Calculated properties

Q: What does r2SCAN+D3(BJ) give for Nb2GeSe2 (R-3m) (uniaxial [1-100] strain of -1.2%)?
A: The mean atomic volume is 20 Å3/atom.

Task: estimate the PET-OMAD-S (machine-learned potential) result for InGaPAs (Pmm2) (-0.8% biaxial strain in the (001) plane).
Answer: mean atomic volume 24 Å3/atom

Task: estimate the r2SCAN meta-GGA result for BaRhRuSn2 (P4/nmm).
Answer: mean atomic volume 23 Å3/atom

Task: estimate the GGA-PBEsol result for InGaAl5Sb7 (R3m).
Answer: mean atomic volume 30 Å3/atom

Task: estimate the GGA-PBEsol result for Ga2Al5P4As3 (R3m) (+0.5% biaxial strain parallel to (10-10)).
Answer: mean atomic volume 22 Å3/atom

Q: What does r2SCAN meta-GGA give for Ti2Rh2Co2ZnAl (P-4m2) (P-4m2 site ordering, fraction of unlike pairs = 67%)?
A: The mean atomic volume is 13 Å3/atom.

Q: What does optPBE-vdW give for Ti2WAl (P4/mmm)?
A: The mean atomic volume is 16 Å3/atom.

Q: What does r2SCAN+D3(BJ) give for alpha-tetrathiafulvalene (C6H4S4) (P21/c) (under 4 GPa pressure)?
A: The mean atomic volume is 11 Å3/atom.
In experiments on C6H4S4 (P21/c) at ambient pressure, the volume is 14.38 Å³/atom (290 K, diffraction).

Q: What does GGA-PBEsol give for TiMoAs2 (Pmc21) (uniaxial [001] strain of -1%)?
A: The mean atomic volume is 16 Å3/atom.

Task: estimate the GGA-PBEsol result for Cs2Ba2PAs (P4mm).
Answer: mean atomic volume 42 Å3/atom

Task: estimate the PET-OMAD-S (machine-learned potential) result for NbRh (Pmma).
Answer: mean atomic volume 15 Å3/atom
When NbRh (P4/mmm) is measured, the volume is 15.38 Å³/atom (diffraction).

Q: What does MS0 give for HfZrRuCo (F-43m)?
A: The mean atomic volume is 17 Å3/atom.